Experimentally, C7H9AuCl2N (C2/m) has a volume of 11.88 Å³/atom (298 K, diffraction). r2SCAN+rVV10 predicts that C$_7$H$_9$AuCl$_2$N [C2/m] has a volume of 10.9 Å³/atom. r²SCAN gives Ni$_{12}$Pd$_2$Ge$_7$ [P$\bar{6}$] a volume of 12.3 Å³/atom.